Simulation summary

Task: estimate the HSE06@PBE result for Ge2SeTe (P21/m).
Answer: calculated bandgap energy 0.91 eV

Q: What does PET-OMat-S (machine-learned potential) give for a neutral Ti interstitial in FeB-type TiSi (Pnma) (32-atom cell, Ti-rich)?
A: The formation energy E_f is 5.00 eV.

Task: estimate the DFT-LDA result for HfZrBr4Cl4 (P2) (remark: doubtful: it includes the strain energy of another functional's geometry).
Answer: formation energy referenced to the P2 phases of HfZrCl8 and HfZrBr8 0.982 meV per atom

Task: estimate the r2SCAN meta-GGA result for the (110) surface plane of B2 YIr (Pm-3m, cubic) (4.8 Å film).
Answer: E_vac − EF 3.48 eV

Task: estimate the MACE-MPA-0 (machine-learned potential) result for the (001) surface plane of CoPdGe2 (P21, monoclinic) (4.9 Å film).
Answer: surface energy σ 0.82 J/m^2

Q: What does SevenNet-l3i5 (machine-learned potential) give for PtPdSi (C2/m, monoclinic) (remark: doubtful)?
A: The mean atomic volume is 15.7 Å^3/atom.

Q: What does rev-vdW-DF2 give for the (001) surface plane of zinc monoarsenide (Pbca, orthorhombic) (11.5 Å film)?
A: The electron affinity (EA) is 4.34 eV.

Task: estimate the DFT-LDA result for Cd2MgZn7Te10 (Pm).
Answer: hole eff. mass (directional harmonic avg.) 0.228 m₀

Q: What does PBEsol+D3(BJ) give for In_Cd in cadmium chloride (P-4m2, tetragonal) (1 in 8) (remark: doubtful: it includes the strain energy of another functional's geometry)?
A: The substitutional energy is 0.93 eV.

Q: What does optB88-vdW give for the (110) surface plane of MoGeSi (I4mm, tetragonal) (7.0 Å film)?
A: The near-Fermi-level density of states (DOS, window half-width ≈ 0.2 eV) is 0.712 states/eV per atom.

Task: estimate the GGA-PBEsol result for Ta substituting for W in tetragonal WO3 (P4/ncc) (1 in 8).
Answer: lattice constant a 5.366 angstrom, lattice parameter c 7.813 angstrom and ⟨d⟩ from the doped site to its 6 NNs 1.974 angstrom

Q: What does MACE-MPA-0+D3(BJ) (machine-learned potential) give for Ge5SiP6 (Cm, monoclinic)?
A: The mean atomic volume is 20.6 Å^3/atom.

Q: What does GGA-PBEsol give for the (11-20) surface plane of InGaAlAs3 (P3m1, trigonal) (4.1 Å film)?
A: The surface energy σ is 0.54 J/m^2.

Q: What does MACE-MPA-0 (machine-learned potential) give for Ta3WO8 (C2/m) (remark: doubtful: it relaxed to a cell whose proportions differ from the given one's by over 8%)?
A: The Debye characteristic temperature from elastic data is 331.7 K.

In the lab, CdZn3O4 (alloy, P63mc) shows a band gap of 2.46 eV (film, near-band-edge luminescence).
Task: estimate the HSE03 result for a neutral Zn-on-Cd antisite (site 2 of 2) in CdZn3O4 (P3m1) (48-atom cell).
Answer: calculated largest energy gap near the Fermi level 1.470 eV and calculated energy gap between occupied and unoccupied states 1.470 eV

Task: estimate the GGA-PBE result for Pb2GeSi3C3Sn3 (Cm, monoclinic) (remark: doubtful: the cell and its end members may not have kept one structure).
Answer: formation energy referenced to the Cm phases of GeSiCSn and PbSiCSn 39.75 meV per atom

Task: estimate the SevenNet-l3i5 (machine-learned potential) result for neutral V_O (site 5 of 5) in TaNbO5 (Pm, monoclinic) (28-atom cell, from the pure elements).
Answer: formation energy E_f 5.00 eV

Task: estimate the GGA-PBE result for the (10-10) surface of Ta2NbC3 (P-3m1) (10.8 Å film).
Answer: calculated bandgap energy 0.00 eV

Task: estimate the PBE0@PBE result for AlBN2 (P3m1, trigonal).
Answer: calculated minimum direct band gap 7.016 eV

Q: What does PBE0 give for I substituting for S (next to 3 Pt) in SnPtS4 (P-3m1) (1 in 16)?
A: The calculated largest energy gap near the Fermi level is 1.225 eV, the calculated energy gap between occupied and unoccupied states is 0.715 eV, the total magnetic moment per cell is 0.976 μB and the maximum atom-resolved spin moment is 0.163 μB.

Q: What does optB86b-vdW give for the (11-20) surface plane of PbCdSSe (R3m, rhombohedral) (8.2 Å film) (remark: doubtful: it includes the strain energy of another functional's geometry)?
A: The surface energy σ is 0.53 J/m^2.

Q: What does GGA-PBE give for InGaSbP (R3m)?
A: The lattice constant a is 4.286 angstrom, the lattice parameter c is 21.42 angstrom, the D_calc is 4.929 g/cm3, the average nearest-neighbour interatomic distance is 2.594 angstrom, the average distance from P to its 4 nearest neighbors is 2.562 angstrom and the average distance from Sb to its 4 nearest neighbors is 2.745 angstrom.

Task: estimate the PBE+D4 result for a neutral Hg vacancy (site 1 of 2) in CdHg2Se3 (P3m1) (24-atom cell, from the pure elements) (remark: doubtful: it includes the strain energy of another functional's geometry).
Answer: formation energy E_f 1.98 eV

Q: What does PET-OMat-S (machine-learned potential) give for Al substituting for Zn (site 3 of 3) in MgZnO2 (Amm2) (1 in 6)?
A: The substitutional energy is -1.60 eV.

Task: estimate the GGA-PBE result for the (10-10) surface plane of NaBaP (P-62m, hexagonal) (20.4 Å film).
Answer: ionization potential (IP) 2.31 eV

Q: What does rev-vdW-DF2 give for neutral V_Au in half-Heusler AuMnSn (24-atom cell) (remark: doubtful)?
A: The total magnetic moment per cell is 31.96 μB.

Q: What does HSE06@PBE give for Ge2Sb4SeTe7 (Cm, monoclinic) (remark: doubtful: the step to a band edge, which was taken from another method's bands, may not hold here)?
A: The calculated minimum direct band gap is 0.369 eV.

In experiments on bulk HfSe2 (P-3m1), the band gap is 1.13 eV.
Q: What does HSE06@PBE give for a sheet of 1T-HfSe2 (P-3m1) (5 layers)?
A: The calculated bandgap energy is 1.13 eV.

Q: What does GGA-PBEsol give for the (010) surface plane of Ta4V (Fmmm, orthorhombic) (6.9 Å film)?
A: The average nearest-neighbour interatomic distance is 2.709 angstrom, the slab thickness between the outermost nuclei is 4.526 angstrom and the shortest nearest-neighbor distance is 2.575 angstrom.

Q: What does WC give for the (11-20) surface plane of In3Al2P3As2 (R3m, rhombohedral) (8.3 Å film)?
A: The electron affinity (EA) is 3.88 eV.

Q: What does r2SCAN meta-GGA give for TiNbSi4 (F222, orthorhombic)?
A: The near-Fermi-level density of states (DOS, window half-width ≈ 0.2 eV) is 0.242 states/eV per atom.

Q: What does PW91 give for P_Se (site 1 of 3) in La3CuGeSe7 (P63, hexagonal) (1 in 14) (remark: doubtful: it includes the strain energy of another functional's geometry)?
A: The substitutional energy is 2.05 eV.